Simulation summary

With GW (G₀W₀@r2SCAN), we obtain for gold(III) chloride [P2₁/c, #14] (uniaxial strain ∥ [100]: -0.5%) a calculated minimum vertical band gap of 3.682 eV.
Calculations on Cd₃S₂Se [R3m, #160] with N12 yield a Voigt–Reuss–Hill shear modulus of 17.16 GPa, an E_VRH of 46.63 GPa, an elastic modulus C11 of 80.79 GPa, an elastic modulus C12 of 45.73 GPa and an elastic modulus C13 of 37.95 GPa.
Calculations on barium carbide [C2/c, #15] with DFT-r2SCAN yield an average volume per atom of 23.4 Å3/atom.
With MACE-MPA-0 (machine-learned potential), we obtain for V₄TaIr₅ [P4/mmm, #123] a bulk modulus B_0 of 264 GPa.
Calculations on Mg2MnSe3 [Imm2] with MS2 (remark: doubtful) yield an effective mass of electrons of 1.05 mₑ.
With DFT-PBEsol, we obtain for Fr₂CuCl₅ [P4/mmm, #123] (+0.75% isotropic strain within the (001) plane) (remark: doubtful: the k-mesh, or the interpolation on it, may be too coarse) a net spin moment of 0.09 Bohr magnetons per atom.
Calculations on YGaI [P3̄m1, #164] with PET-OMat-S (machine-learned potential) (remark: doubtful: it includes the strain energy of another functional's geometry) yield an E_f of -1.12 eV atom⁻¹.
With optPBE-vdW, we obtain for Sn₄SiCGe₄ [P1, #1] (+1% isotropic strain within the (001) plane) an average volume per atom of 25.4 Å3/atom.
With DFT-PBEsol, we obtain for HgIn4P4Te [R3m] an E_f of -0.16 eV atom⁻¹.
Calculations on IrCo₅Ni₄ [P3m1, #156] with MACE-MPA-0 (machine-learned potential) yield an average volume per atom of 11.5 Å3/atom.
With LAK, we obtain for SrTl₂P₂ [P6₃/mmc, #194] an average volume per atom of 29.4 Å3/atom.
Calculations on ordered Ga₀.₂Al₀.₈As₀.₂Sb₀.₈ [R3m, #160] with PET-OMAD-S (machine-learned potential) yield a bulk modulus B_0 of 52 GPa.
With DFT (LDA), we obtain for Ba3HfZr2P6 [C2/m] a DOS within ~0.4 eV of E_F of 0.234 states/eV per atom.
Calculations on beta-lead(II) oxide [Pbcm, #57] (+1.2% isotropic strain within the (100) plane) with r2SCAN+rVV10 (remark: doubtful) yield a hole conductivity effective mass (directional harmonic mean) of 2.206 mₑ.
With DFT-r2SCAN, we obtain for chalcopyrite ZnSiP2 [I-42d] (-1.6% biaxial strain in the (001) plane) an average volume per atom of 18.6 Å3/atom.
With rMS-RPBEl, we obtain for scandium thiophosphate [P1̄, #2] (-0.75% isotropic strain within the (001) plane) an effective mass of electrons of 1.02 mₑ.
With DFT-r2SCAN, we obtain for LaBiCu₂O₄ [P3̄m1, #164] an E_f of -1.73 eV atom⁻¹.
Calculations on Mg₂AlBiO₆ [R3, #146] (+0.8% isotropic strain within the (0001) plane) with DFT-r2SCAN (remark: doubtful) yield a hole conductivity effective mass (directional harmonic mean) of 2.189 mₑ.
Calculations on Co2FeSi [Fm-3m] (+3.6% shear strain between [001] and [110]) with MACE-MPA-0 (machine-learned potential) yield an elastic strain energy of 6.807 meV atom⁻¹ and a stress in shear of 5.478 GPa.
Calculations on rhombohedral cadmium metastannate with DD-RSH-CAM yield a calculated minimum vertical band gap of 3.705 eV. Experimentally, it has a band gap of 3.07 eV (ilmenite).
With DFT-r2SCAN, we obtain for scandium monotelluride [P6₃/mmc, #194] an average volume per atom of 25.5 Å3/atom. In the lab, ScTe (P63/mmc) shows a volume of 24.71 Å³/atom (293 K, diffraction).
Calculations on La₂ScSn₂ [Immm, #71] with DFT-r2SCAN yield a Debye characteristic temperature from elastic data of 264.0 K.
Calculations on Zr₃SiP [Cmcm, #63] with DFT-PBEsol yield an E_f of -1.02 eV atom⁻¹.
With DFT-HSE06, we obtain for Tl2O6BrCl [R3m] an elastic modulus C33 of 9.95 GPa, an elastic modulus C44 of 6.73 GPa, an isotropic Poisson ratio (VRH) of 0.271, a polycrystalline longitudinal sound velocity of 2.012 km s⁻¹, a transverse sound velocity v_t of the polycrystalline aggregate of 1.128 km s⁻¹ and a Debye characteristic temperature from elastic data of 139.3 K.